DFT results

We ran PET-MAD-S 1.6 (machine-learned potential) on Mg₂ZnHg₄Te₇ in R3m and found that its volume is 34.0 Å³/atom.
We ran r2SCAN on MgSn₂HgSe₄ in Cmmm and found that its volume is 24.7 Å³/atom.
When Pb4STe3 in R-3m (+3% biaxial strain in the (0001) plane) is calculated with PBEsol, the volume is 32.1 Å³/atom.
When Ag₂CdSnSe₃Te in Cm is calculated with r2SCAN, the volume is 29.4 Å³/atom.
When Cr₄Mo in R-3m is calculated with r2SCAN, the volume is 12.3 Å³/atom.
When CO₂-III is calculated with PBEsol+D3, the volume is 13.1 Å³/atom. In experiments on CO2 (Pa-3), the volume is 14.82 Å³/atom (150 K, diffraction).
When IrPtCuAl₃ in Cmmm is calculated with r2SCAN, the volume is 13.7 Å³/atom.
We ran MACE-MPA-0 (machine-learned potential) on HfNiGa in P-62m and found that its volume is 15.5 Å³/atom.
When Co₂AgCu₂ in R-3m is calculated with PBEsol, the volume is 12.2 Å³/atom.
When BaSrCa2P2O in I4mm is calculated with PBEsol+D3, the volume is 23.6 Å³/atom.
We ran TPSSh on K₂TlInSb₂ in Cm and found that its volume is 37.9 Å³/atom.
When VMnFeAl in F-43m is calculated with r2SCAN (remark: doubtful), the volume is 13.4 Å³/atom.
When AgCSe₃ in R-3c is calculated with r2SCAN, the volume is 22.3 Å³/atom.
We ran BLYP on half-Heusler TiNiSn in F-43m and found that its volume is 18.3 Å³/atom. In the lab, it shows a volume of 17.47 Å³/atom (diffraction).
We ran LDA on SbSiSe in P4/nmm and found that its volume is 21.5 Å³/atom.
We ran r2SCAN on ZrNbSi in P-62m and found that its volume is 18.1 Å³/atom.
We ran PET-OMat-S (machine-learned potential) on Sc₂FeVO₆ in R3 ((0001) in-plane biaxial strain of -1.6%) and found that its volume is 11.1 Å³/atom.
When TiZn₇ in Fm-3m is calculated with rMS-RPBEl, the volume is 14.8 Å³/atom.
When MgTaPt₆ in P4/mmm is calculated with BLYP, the volume is 16.7 Å³/atom.
We ran MACE-MPA-0+D3(BJ) (machine-learned potential) on CaAu₂GeS₂Se₂ in C2 ((100) in-plane biaxial strain of -2.4%) and found that its volume is 23.9 Å³/atom.
We ran r2SCAN on HfZrPt₂Pd₄ in P4/mmm ((110) in-plane biaxial strain of +1.6%) and found that its volume is 16.2 Å³/atom.
When Np₃Se₄ in I-43d is calculated with PBEsol, the volume is 22.3 Å³/atom. In the lab, it shows a volume of 24.56 Å³/atom (diffraction).
We ran PBEsol on Pb₂TiSnO₆ in Pmm2 and found that its volume is 13.1 Å³/atom.
When AgRu in P4/mmm is calculated with PET-OMat-S (machine-learned potential), the volume is 15.8 Å³/atom.